{"formula": "ordered CdS0.5Se0.5", "sg": "P-4m2", "case": "+2% uniaxial strain along [100], other dimensions held", "xc": "PBEsol+D3", "remark": "without LO-TO splitting", "highest zone-center phonon frequency [cm-1]": 260}
{"formula": "gallium antimonide (GaSb)", "sg": "P4/mmm", "case": "at 6 GPa", "xc": "PET-OMAD-S (machine-learned potential)", "remark": "without LO-TO splitting", "highest zone-center phonon frequency [cm-1]": 150, "experiment": "GaSb (zinc blende, F-43m) at ambient pressure: highest zone-centre phonon = 225.6 cm⁻¹ (Raman scattering)"}
{"formula": "B20 cobalt monogermanide", "sg": "P213", "case": "at 10 GPa", "xc": "DFT-r2SCAN", "remark": "without LO-TO splitting", "highest zone-center phonon frequency [cm-1]": 324}
{"formula": "In7NP3As3", "sg": "Imm2", "xc": "GFN1-xTB (tight binding)", "remark": "without LO-TO splitting", "highest zone-center phonon frequency [cm-1]": 374}